Simulation summary

S1 Se1 Sn3 Te1 (#12), C2 atomic arrangement with 57% mixed pairs by r2SCAN+rVV10 (remark: doubtful: it includes the strain energy of another functional's geometry) -> E_form -0.38 eV per atom
Fe4 Ga3 Zn1 (#166), -2.4% [1-100] uniaxial strain by PBEsol+DMFT -> maximum long-time d-shell magnetic moment in the paramagnetic phase 1.038 μB, maximum instantaneous local moment of a d shell 1.930 μB, quasiparticle mass enhancement 2.198
As2 Ba5 O1 Se1 (#123) by LDA (remark: doubtful: it includes the strain energy of another functional's geometry) -> E_form -1.79 eV per atom
Co1 Cu5 Pd3 (#44), at 5 GPa by PBEsol -> magnetic moment 0.23 μB per atom
As1 Hg1 In1 Se1 (#160), shear strain of +1.12% between the [1-100] and [11-20] directions by r2SCAN -> strain energy 0.246 meV atom⁻¹, shear stress 0.258 GPa
Ag2 Al1 Hg1 Sc4 (#166), lattice parameters set to Sc4Ag2ZnAl values by HSE06 -> bulk elastic modulus 96 GPa
Cu1 Ga3 La1 (#107), -1% [110] uniaxial strain by MACE-MPA-0 (machine-learned potential) -> atomic volume 19.5 Å3/atom [measured: unstrained Cu1 Ga3 La1 (I4mm): volume 19.17 Å³/atom (293 K, diffraction)]
As1 Te1 (#225), under uniaxial strain of +1% in the [001] direction, other dimensions fixed by r2SCAN -> DOS within ~0.2 eV of EF 0.487 states/eV per atom, mean magnitude of the group velocity on the Fermi surface 15.74 10⁵ m/s, strain energy 1.049 meV atom⁻¹, σ_uniaxial (tensile > 0) 1.355 GPa
Ce1 P2 Ru2 (#139) by PET-OMat-S (machine-learned potential) -> E_form -1.02 eV per atom
Hf1 Mo2 Pt1 Se8 (#10), at 2 GPa by rev-vdW-DF2 -> calculated energy band gap 0.00 eV
C14H14Br2N2OZn (P-1) by LDA (remark: doubtful) -> average electron effective mass 5.60 m0
Cu2 Ni2 Zn1 (#166) by r2SCAN -> calculated energy band gap 0.00 eV
Al1 Co1 Ga1 La1 (#36) by vdW-DF-cx -> DOS within ~0.2 eV of EF 0.482 states/eV per atom
C1 Se2 (#15) by DD-r2SCANH -> calculated energy band gap 3.50 eV
Be1 Te3 Zn2 (#36) by r2SCAN -> photon energy at which the absorption coefficient reaches 10 μm⁻¹ 3.242 eV, reflectivity at 589 nm 25.29 %, 589 nm refractive index 3.023, extinction coefficient at 589 nm 0.000, 193 nm refractive index 1.540, extinction coefficient at 193 nm 2.689
Ca2 Cu9 Sr1 (#166) by PBEsol (remark: doubtful: the average over energy may be far from the value at the Fermi level itself, and can even change the other way) -> DOS within ~0.4 eV of EF 0.451 states/eV per atom
Mo1 Se6 Te2 W3 (#25), shear strain of +2.25% between the [010] and [001] directions by LDA -> calculated minimum vertical band gap 0.877 eV
Sn2 Te3 (#1), -0.5% isotropic strain within the (001) plane by r2SCAN -> atomic volume 34.3 Å3/atom
Ag2 Al1 Ca3 (#123) by revTPSS (remark: doubtful: it includes the strain energy of another functional's geometry) -> E_form -0.19 eV per atom
Ti5WRu4 (P4/mmm) by PET-OMat-S (machine-learned potential) -> lowest zone-center optical phonon frequency (negative if imaginary) 62.11 cm-1
Fe1 Na3 O4 (#139) by PBEsol+SOC (remark: not the ground state) -> magnetic moment 0.62 μB per atom
Cl4 K2 Pb1 (#12), +1.6% isotropic strain within the (001) plane by HSE06 -> calculated energy band gap 4.29 eV
In5 Mg1 O8 (#216) by HSE06 -> calculated energy band gap 0.00 eV
Al1 Cr1 F6 (#225) by LDA+U -> highest spin moment of any atom 2.781 μB
Ba2 Sn1 Zn2 (#15) by SevenNet-0 (machine-learned potential) -> VRH shear modulus G 7.52 GPa, Hill Young's modulus EH 20.66 GPa, ν_VRH 0.374, longitudinal wave velocity of the polycrystalline aggregate 2.607 km/s, vt (polycrystal) 1.170 km/s, ΘD (elastic) 124.2 K
C1 In1 Nb1 Ta1 (#164) by HSE06 -> bulk elastic modulus 183 GPa
Au6 In2 Sb1 Sn1 (#187) by HSE06 -> calculated energy band gap 0.00 eV
Ga1 In6 P7 (#146) by r2SCAN -> harmonic average of the effective mass of holes over crystal directions 0.178 m0
Er1 Ga5 Ni1 (#123) by r2SCAN -> E_form -0.44 eV per atom
Mg2PN3 (Cmc21) by HSE06 -> calculated minimum vertical band gap 5.845 eV
F6 S1 (#229), at 6 GPa by GW (G0W0@HSE06) -> calculated minimum vertical band gap 13.40 eV
Bi2 Mn6 Ni1 (#189), (10-10)-plane biaxial strain: -3%, cell clamped out of plane by PBEsol -> DOS within ~0.2 eV of EF 0.660 states/eV per atom, highest spin moment of any atom 3.136 μB, strain energy 15.51 meV atom⁻¹, avg. in-plane stress (+ = tension) -5.524 GPa